First-principles data

Sn3Ge2Si7 (P3m1, no. 156), (11-20) biaxial strain, ε = +1%
functional: r²SCAN
lattice parameter a: 4.103 Å
cell parameter along the c axis: 20.20 Å
volumetric mass density: 3.964 g cm⁻³
mean NN distance: 2.444 Å
smallest first-neighbour distance of silicon: 2.355 Å
maximum distance from Si to its first-shell neighbors: 2.624 Å

In2B2PAs3 (Cm, no. 8), (010) biaxial strain, ε = +1.5%
functional: r²SCAN
lattice parameter a: 13.94 Å
b lattice parameter: 3.724 Å
cell parameter along the c axis: 6.856 Å
volumetric mass density: 5.231 g cm⁻³
mean NN distance: 2.229 Å
smallest first-neighbour distance of indium: 2.521 Å

molybdenum aluminum fluoride (MoAlF6) (Fm-3m, no. 225)
functional: r²SCAN
lattice parameter a: 7.697 Å
volumetric mass density: 3.452 g cm⁻³
mean NN distance: 1.830 Å

Mn4Fe2AlGa intermetallic (Pmmm, no. 47)
functional: GGA-PBEsol
lattice parameter a: 3.107 Å
b lattice parameter: 3.860 Å
cell parameter along the c axis: 7.719 Å
volumetric mass density: 7.680 g cm⁻³
mean NN distance: 2.473 Å

Ca2Sn4BiSb3 (Pm)
functional: GGA-PBEsol
lattice parameter a: 4.558 Å
b lattice parameter: 4.564 Å
cell parameter along the c axis: 13.28 Å
volumetric mass density: 6.888 g cm⁻³
mean NN distance: 3.224 Å
angle between the a and c axes of the conventional cell: 99.82 °

Pb3CdSe4 (P4/mmm), P4mm order
functional: r²SCAN
lattice parameter a: 4.315 Å
cell parameter along the c axis: 12.04 Å
volumetric mass density: 7.777 g cm⁻³
mean NN distance: 2.914 Å

C8H18N2O4 (C2/m, no. 12), under an applied pressure of 2 GPa
functional: r2SCAN+D3(BJ)
lattice parameter a: 13.26 Å
b lattice parameter: 6.382 Å
cell parameter along the c axis: 5.595 Å
volumetric mass density: 1.481 g cm⁻³
mean NN distance: 1.116 Å
smallest first-neighbour distance of hydrogen: 1.058 Å
expt.: C8H18N2O4 (C2/m): a = 13.17, b = 7.182, c = 5.798 Å (single crystal, 298 K, single-crystal X-ray diffraction, on the paper's own axes)

AlGa4NP4 (R3m)
functional: HSE
lattice parameter a: 3.721 Å
cell parameter along the c axis: 45.84 Å
volumetric mass density: 4.022 g cm⁻³
mean NN distance: 2.232 Å
smallest first-neighbour distance of phosphorus: 2.311 Å
maximum distance from P to its first-shell neighbors: 2.356 Å

copper silver aluminum telluride (CuAgAl2Te4) (C2, no. 5)
functional: r²SCAN
lattice parameter a: 8.749 Å
b lattice parameter: 12.11 Å
cell parameter along the c axis: 6.188 Å
volumetric mass density: 5.270 g cm⁻³
mean NN distance: 2.631 Å

sodium lithium gold bromide (NaLi3Au4Br8) (R-3m, no. 166), (0001) biaxial strain, ε = -1.2%
functional: HSE
lattice parameter a: 8.329 Å
cell parameter along the c axis: 22.99 Å
volumetric mass density: 5.305 g cm⁻³
mean NN distance: 2.503 Å
smallest first-neighbour distance of lithium: 2.744 Å
maximum distance from Li to its first-shell neighbors: 2.793 Å

ordered Ga0.875Al0.125N (Cm, no. 8), under an applied pressure of 8 GPa
functional: r²SCAN
lattice parameter a: 21.13 Å
b lattice parameter: 3.139 Å
cell parameter along the c axis: 5.436 Å
volumetric mass density: 5.977 g cm⁻³
mean NN distance: 1.909 Å
smallest first-neighbour distance of aluminum: 1.873 Å

LuSbO4 (I41/amd)
functional: HSE
lattice parameter a: 7.151 Å
cell parameter along the c axis: 6.702 Å
volumetric mass density: 6.992 g cm⁻³
mean NN distance: 1.935 Å

CO2 (Pa-3)
functional: HSE06+D3
lattice parameter a: 5.664 Å
volumetric mass density: 1.609 g cm⁻³
mean NN distance: 1.162 Å
smallest first-neighbour distance of carbon: 1.162 Å
maximum distance from C to its first-shell neighbors: 1.162 Å
expt.: a = 5.56 Å (cubic, molecular centres on fcc lattice), density = 1.54 g/cm³ (solid, 194.7 K, initial density of shock-experiment sample)

scandium indium lead chloride (ScInPbCl6) (P312, no. 149)
functional: HSE
lattice parameter a: 7.126 Å
cell parameter along the c axis: 6.767 Å
volumetric mass density: 3.235 g cm⁻³
mean NN distance: 2.632 Å
smallest first-neighbour distance of scandium: 2.505 Å
maximum distance from Sc to its first-shell neighbors: 2.505 Å

C4H12F4O2Se2Sn2 (P-1, no. 2)
functional: HSE06+D3
lattice parameter a: 5.848 Å
b lattice parameter: 7.631 Å
cell parameter along the c axis: 7.940 Å
volumetric mass density: 2.933 g cm⁻³
mean NN distance: 1.409 Å
smallest first-neighbour distance of oxygen: 1.712 Å

LN-type ZnSnO3
functional: HSE
lattice parameter a: 5.274 Å
cell parameter along the c axis: 14.04 Å
volumetric mass density: 6.836 g cm⁻³
mean NN distance: 2.012 Å
smallest first-neighbour distance of oxygen: 2.005 Å
maximum distance from O to its first-shell neighbors: 2.333 Å
expt.: a = 5.262, c = 14.003 Å (powder)

silver thallium manganese telluride (AgTlMnTe2) (F222, no. 22)
functional: HSE
lattice parameter a: 6.274 Å
b lattice parameter: 6.272 Å
cell parameter along the c axis: 15.14 Å
volumetric mass density: 6.940 g cm⁻³
mean NN distance: 3.010 Å
smallest first-neighbour distance of tellurium: 2.829 Å

Cd3Zn3SeTe5 (P2/m, no. 10)
functional: r²SCAN
lattice parameter a: 7.173 Å
b lattice parameter: 4.149 Å
cell parameter along the c axis: 10.23 Å
volumetric mass density: 6.821 g cm⁻³
mean NN distance: 2.786 Å
angle between the a and c axes of the conventional cell: 91.86 °

87R-SiC, uniaxial strain ε = -0.75% along [1-100]
functional: HSE
lattice parameter a: 3.058 Å
cell parameter along the c axis: 218.8 Å
volumetric mass density: 3.255 g cm⁻³
mean NN distance: 1.874 Å
smallest first-neighbour distance of silicon: 1.873 Å
maximum distance from Si to its first-shell neighbors: 1.890 Å
expt.: unstrained SiC (87R, R3m): a = 3.08, c = 219.1 Å; unstrained SiC (hexagonal, P63mc): density = 3.21 g/cm³ (293 K)

Lu4CO3 (Cmmm, no. 65), (001) biaxial strain, ε = -1.5%
functional: r²SCAN
lattice parameter a: 6.606 Å
b lattice parameter: 9.331 Å
cell parameter along the c axis: 3.391 Å
volumetric mass density: 12.07 g cm⁻³
mean NN distance: 2.325 Å
smallest first-neighbour distance of oxygen: 2.333 Å

cubic Laves phase YCo2 (Fd-3m), +1.6% biaxial strain in the (111) plane
functional: GGA-PBEsol
lattice parameter a: 7.078 Å
volumetric mass density: 7.752 g cm⁻³
mean NN distance: 2.610 Å
smallest first-neighbour distance of cobalt: 2.475 Å
maximum distance from Co to its first-shell neighbors: 2.530 Å
strain component in the direction normal to (111): -1.720 %
expt.: unstrained YCo2 (Laves phase, Fd-3m): a = 7.216 Å (X-ray powder diffraction)

zirconium telluride (ZrTe2) (P63mc, no. 186)
functional: r2SCAN+D3(BJ)
lattice parameter a: 3.986 Å
cell parameter along the c axis: 13.73 Å
volumetric mass density: 6.088 g cm⁻³
mean NN distance: 2.903 Å
smallest first-neighbour distance of zirconium: 2.900 Å
maximum distance from Zr to its first-shell neighbors: 2.908 Å
expt.: ZrTe2 (P-3m1): density = 6.38 g/cm³

PdNiInSn (P4mm), -1.2% uniaxial strain along [001]
functional: r²SCAN
lattice parameter a: 3.618 Å
cell parameter along the c axis: 5.392 Å
volumetric mass density: 9.376 g cm⁻³
mean NN distance: 2.622 Å
smallest first-neighbour distance of palladium: 2.595 Å
maximum distance from Pd to its first-shell neighbors: 3.066 Å

ruthenium zinc germanide (Ru3ZnGe2) (P4/mmm, no. 123), under an applied pressure of 9 GPa
functional: r²SCAN
lattice parameter a: 2.966 Å
cell parameter along the c axis: 8.914 Å
volumetric mass density: 10.88 g cm⁻³
mean NN distance: 2.536 Å
mean Ge-site bond distance (CN = 8): 2.550 Å